Crystal	Space group	Case	Method	Remark	Result	observed
AlCdHgPd	Pm, No. 6	-	MACE-MPA-0 (machine-learned potential)	-	bulk modulus 53 GPa	-
Al8As3PSb4	R3m	-	MACE-MPA-0 (machine-learned potential)	-	volume 25.9 Å³/atom	-
C2SiTi(11-20) surface	P6_3mc, No. 186	6.4 Å film	PW91	-	electron affinity 3.35 eV	-
ordered In0.5Ga3Al1.5SbP6	C2, No. 5	-	r2SCAN	-	density of states within about 0.4 eV of the Fermi level 0.117 states/eV per atom	-
HgRu2Si	P4/mmm, No. 123	-	PBE	-	bulk modulus 191 GPa	-
GeSb2Te4	R3m	sheet, 2 layers	rev-vdW-DF2	doubtful	work function 5.30 eV	-
Ge3Si5	P3m1	Sb substituting for Si (site 1 of 5), under -3% of biaxial strain in the (0001) plane, 1 in 20	LDA	-	calculated gap between filled and empty levels 0.000 eV	-
PbSn4Te5	I4/mmm	(110) surface, 9.7 Å film	HSE06	-	ionization energy 4.50 eV	-
PtSn4(1 1 0) surface	Ccce, No. 68	11.2 Å film	PBEsol	-	work function 4.18 eV	PtSn4 (orthorhombic PtSn4, Ccce): work function 4.7 eV (film, (010) face, photoemission secondary electron cut-off)
Ni3RuSi8	Pm-3m, No. 221	-	r2SCAN	-	volume 13.4 Å³/atom	-
NbS2Se2W	P-6m2, No. 187	neutral V_W, 24-atom cell	GFN1-xTB (tight binding)	doubtful: it relaxed to a cell whose proportions differ from the given one's by over 8%	density of states within about 0.4 eV of the Fermi level 0.831 states/eV per atom	-
ordered AuAl0.5Ga1.5	Pn-3m, No. 224	-	SevenNet-l3i5 (machine-learned potential)	-	shear modulus (Hill average) 6.31 GPa; Young's modulus (Hill average) 18.42 GPa; highest zone-centre vibration of the computed cell 175.8 cm⁻¹; energy of mixing from AuGa2 and AuAl2 in the Fm-3m structure 4.704 meV/atom; Poisson's ratio (Hill average) 0.459; longitudinal speed of sound in a polycrystal 3.072 km/s	-